DFT results

## magnesia, -1.6% uniaxial strain along [001]
rev-vdW-DF2 results
average volume per atom: 9.4 Å^3/atom
measured: unstrained MgO (Fm-3m): volume 9.34 Å³/atom (diffraction)

## trigonal ZrNbSi (P3m1)
PBEsol results
average volume per atom: 18.8 Å^3/atom

## cubic Rb3W (Fm-3m)
PET-OMAD-S (machine-learned potential) results
average volume per atom: 39.7 Å^3/atom

## hexagonal ordered Si0.5Sn0.5 (P-6m2), +2.25% biaxial strain in the (0001) plane
MS2 results
average volume per atom: 28.0 Å^3/atom

## tetragonal YNi2Si2 (I4/mmm)
vdW-DF-cx results
average volume per atom: 14.7 Å^3/atom
measured: volume 14.97 Å³/atom (diffraction)

## rhombohedral RbScS2 (R-3m)
MACE-MPA-0 (machine-learned potential) results
average volume per atom: 24.7 Å^3/atom
measured: volume 23.98 Å³/atom (293 K, diffraction)

## cubic Ca3GeP (Pm-3m)
PET-OMat-S (machine-learned potential) results
average volume per atom: 31.4 Å^3/atom

## 3C-silicon carbide (F-43m), +1% biaxial strain in the (110) plane
PBEsol results
average volume per atom: 10.5 Å^3/atom
measured: unstrained SiC (F-43m): volume 10.35 Å³/atom (diffraction)

## body-centered cubic tantalum metal, at 12 GPa
r2SCAN results
average volume per atom: 17.2 Å^3/atom
measured: Ta (Im-3m) at ambient pressure: volume 18.01 Å³/atom (diffraction)

## hexagonal ScP2 (P6/mmm)
r2SCAN results
average volume per atom: 16.6 Å^3/atom

## zinc blende ZnS (F-43m), -1% uniaxial strain along [111]
PBEsol results
average volume per atom: 19.1 Å^3/atom
measured: unstrained ZnS (F-43m): volume 20.51 Å³/atom (diffraction)

## antifluorite sodium selenide, +3% uniaxial strain along [001]
PBEsol results
average volume per atom: 26.3 Å^3/atom
measured: unstrained Na2Se (Fm-3m): volume 26.31 Å³/atom (diffraction)

## cubic lithium arsenide (Fm-3m)
SevenNet-l3i5 (machine-learned potential) results
average volume per atom: 14.4 Å^3/atom
measured: Li3As (P63/mmc): volume 16.27 Å³/atom (diffraction)

## tetragonal NiRhAl2 (P4/mmm)
LDA results
average volume per atom: 12.1 Å^3/atom

## rhombohedral TiNbCN (R3m)
PBEsol results
average volume per atom: 10.2 Å^3/atom

## trigonal CaZn2Sb2 (P-3m1)
PBE results
average volume per atom: 26.1 Å^3/atom
measured: volume 25.50 Å³/atom (diffraction)

## CdHgSe2 (R3m)
PET-OMAD-S (machine-learned potential) results
average volume per atom: 28.5 Å^3/atom

## B2 ruthenium aluminide, -2% biaxial strain in the (001) plane
r2SCAN results
average volume per atom: 13.0 Å^3/atom
measured: unstrained RuAl (Pm-3m): volume 13.39 Å³/atom (diffraction)

## tetragonal B2NAs (P-4m2)
PBE results
average volume per atom: 9.7 Å^3/atom

## zinc blende hafnium monocarbide
PBEsol results
average volume per atom: 15.8 Å^3/atom

## copper, at 3 GPa
PET-OMat-S (machine-learned potential) results
average volume per atom: 11.6 Å^3/atom
measured: Cu (Fm-3m) at ambient pressure: volume 11.50 Å³/atom (diffraction)

## cadmium telluride, +0.8% uniaxial strain along [110]
PBE+D4 results
average volume per atom: 34.7 Å^3/atom
measured: unstrained CdTe (F-43m): volume 34.01 Å³/atom (diffraction)

## NaCl-type scandium antimonide
PBEsol results
average volume per atom: 24.4 Å^3/atom
measured: volume 24.87 Å³/atom (diffraction)

## hexagonal Ta2WCN2 (P-6m2)
PET-MAD-S 1.6 (machine-learned potential) results
average volume per atom: 10.8 Å^3/atom

## monoclinic TiMo3 (P2/m)
EAM (force field) results
average volume per atom: 16.1 Å^3/atom

## tetragonal TiTaAl2 (I4/mmm)
PBE results
average volume per atom: 16.4 Å^3/atom

## rock salt strontia (Fm-3m)
PBE results
average volume per atom: 17.7 Å^3/atom
measured: volume 17.18 Å³/atom (diffraction)

## MoRhAl2 (P4/mmm)
r2SCAN results
average volume per atom: 14.2 Å^3/atom

## cubic ordered Zr0.75Ti0.25C (Pm-3m)
PBE results
average volume per atom: 12.4 Å^3/atom

## tetragonal Zr2Ag (I4/mmm)
PBEsol results
average volume per atom: 20.6 Å^3/atom
measured: volume 21.08 Å³/atom (diffraction)

## Ru5Pt (R32)
PBEsol results
average volume per atom: 13.6 Å^3/atom

## trigonal magnesium antimonide (P-3m1)
r2SCAN results
average volume per atom: 26.2 Å^3/atom
measured: volume 26.18 Å³/atom (diffraction)